## MgAl [R-3m], -1% uniaxial strain along [1-100]
PBE results
mean atomic volume: 20 Å3/atom

## rhombohedral cadmium diiodide (CdI₂) [R3m]
PBE+D3 results
mean atomic volume: 36 Å3/atom
experiment: volume 35.47 Å³/atom (diffraction)